Computed values

* monoclinic Sr(BrO3)2·H2O (C2/c), electron carriers: HSE06 with spin–orbit coupling largest ratio of power factor to scattering time at 300 K 14 ×10¹⁰ W/(m K² s), largest ratio of power factor to scattering time at 600 K 28 ×10¹⁰ W/(m K² s), largest ratio of power factor to scattering time at 900 K 36 ×10¹⁰ W/(m K² s)
* triclinic SrB4O6F2 (P-1), hole carriers: HSE06 with spin–orbit coupling (remark: The holes are so heavy that they may hop rather than move in bands, which the calculation assumes) thermopower at 600 K for a doping level of 1e+18 cm⁻³ 834 μV K⁻¹, thermopower at 600 K for a doping level of 1e+19 cm⁻³ 636 μV K⁻¹, thermopower at 600 K for a doping level of 1e+20 cm⁻³ 437 μV K⁻¹, thermopower at 600 K for a doping level of 1e+21 cm⁻³ 235 μV K⁻¹
* cubic perovskite PrAlO3, hole carriers: HSE06 thermopower at 600 K for a doping level of 1e+18 cm⁻³ 732 μV K⁻¹, thermopower at 600 K for a doping level of 1e+19 cm⁻³ 534 μV K⁻¹, thermopower at 600 K for a doping level of 1e+20 cm⁻³ 338 μV K⁻¹, thermopower at 600 K for a doping level of 1e+21 cm⁻³ 161 μV K⁻¹
* K2ReI6 (P21/c), at 300 K: r2SCAN+rVV10 a-axis lattice thermal conductivity 0.29 W/(m·K), κ_L along b 0.34 W/(m·K), lattice thermal conductivity κ_l in the c direction 0.33 W/(m·K)
* scheelite-type CaMoO4, hole carriers: HSE06 with spin–orbit coupling thermopower at 900 K for a doping level of 1e+18 cm⁻³ 849 μV K⁻¹, thermopower at 900 K for a doping level of 1e+19 cm⁻³ 651 μV K⁻¹, thermopower at 900 K for a doping level of 1e+20 cm⁻³ 452 μV K⁻¹, thermopower at 900 K for a doping level of 1e+21 cm⁻³ 254 μV K⁻¹
* pyrochlore Lu2Sn2O7: r2SCAN mean linear CTE at 300 K 9.2 ppm/°C, mean α_L (300–1000 K) 10.3 ppm/°C, direction-averaged linear thermal expansivity at 300 K from a full quasi-harmonic calculation 9.8 ppm/°C, thermodynamic Gruneisen parameter (300 K) 2.00, thermal pressure coefficient at 300 K 5.2 MPa/K, volumetric expansion from zero-point vibrations relative to the static lattice 0.64 % of volume; vs expt.: linear thermal expansion coefficient 8.97 10⁻⁶/K (powder, 298 to 1273 K, high-temperature X-ray diffraction)
* WC-type MoP: r2SCAN 1D u_rms(Mo) at 0 K 0.030 Å, 1D u_rms(P) at 0 K 0.041 Å
* BaY2ZnO5 (Pnma), holes: r2SCAN with spin–orbit coupling thermopower at 600 K for a doping level of 1e+18 cm⁻³ 670 μV K⁻¹, thermopower at 600 K for a doping level of 1e+19 cm⁻³ 472 μV K⁻¹, thermopower at 600 K for a doping level of 1e+20 cm⁻³ 277 μV K⁻¹, thermopower at 600 K for a doping level of 1e+21 cm⁻³ 98 μV K⁻¹
* triclinic MgMnB2O5 (P-1): r2SCAN+U and HSE06 electronic part of the relative permittivity (ε_el) 2.89, ionic dielectric constant 5.27, refraction index 1.70, birefringence 0.086, below-bandgap Fresnel reflectance 0.067, electronic dipole polarizability 8.26 Å³ per formula unit
* Cs2PdH4 (P42/mnm): r2SCAN+rVV10 (remark: without LO-TO splitting) highest optical phonon frequency at Γ 1867 1/cm
* Bi4GeTe6S (P-3m1): r2SCAN+rVV10 Ge–Te nearest-neighbor distance 2.99 Å, Bi–S nearest-neighbor distance 3.02 Å, Bi–Te nearest-neighbor distance 3.04 Å
* Zn2TeSe (P-4m2): r2SCAN with spin–orbit coupling Seebeck coefficient S of the undoped material at 900 K -440 μV K⁻¹